Experimentally, CdIn2Te4 (I-4) has a smallest direct gap of 1.25 eV.
Q: What does r2SCAN meta-GGA give for defect chalcopyrite CdIn2Te4?
A: The computed smallest direct gap is 1.35 eV.

Q: What does G₀W₀@r2SCAN give for Zr2Co2Pb (Cmmm, no. 65)?
A: The G0W0 electron lifetime at 2 eV is 6.5 fs, the electron inelastic mean free path λ at 2 eV in the G0W0 approximation is 1.37 nm, the electron inelastic mean free path λ at 5 eV in the G0W0 approximation is 0.7 nm, the τ_h at 2 eV (G₀W₀) is 4.9 fs and the inelastic scattering length of holes at 2 eV in the G0W0 approximation is 0.7 nm.

Task: estimate the Boltzmann equation in r2SCAN+rVV10, with P's mass set to 74.9 result for BeSnP2 (I-42d) (temperature: 300, grain: 20, mass of: P, mass: 74.9).
Answer: orientationally averaged lattice thermal conductivity κ_lat with boundary scattering in 20 nm grains and the mass of one element changed (r²SCAN-BTE, T = 300 K) 4.43 W m-1 K-1

Task: estimate the phonons alone in r2SCAN, at 300 K result for Sc3Ni4Ge4 (Immm, no. 71).
Answer: electronic mean free path ℓ at T = 300 K from r²SCAN, with any spin–orbit coupling correction included 5.9 nm and intrinsic (phonon-limited) resistivity ρ at 300 K 44.69 μΩ·cm

Task: estimate the Meep, on r2SCAN+rVV10 result for Hf2NiAs (P21/m, no. 11) (gap: HSE06).
Answer: mask's best-focus shift between two pitches 5.5 nm and dense-line contrast of the mask 95.9 %

Q: What does r2SCAN meta-GGA give for the (130) face of Mg2ZnO3 (Immm, no. 71)?
A: The VBM depth below vacuum is 5.03 eV.

Q: What does r2SCAN+U give for Ca2CoReO6 (P21/c, no. 14)?
A: The maximum local moment m_max is 2.57 μB, the J_s is 0.20 T and the energy advantage of parallel spin alignment over the best alternative arrangement is 31 meV per magnetic atom.

Experiment gives ZnP2 (P43212) a smallest direct gap of 2.46 eV (at an unstated temperature).
Q: What does HSE06 hybrid DFT give for alpha-ZnP2?
A: The computed smallest direct gap is 2.26 eV.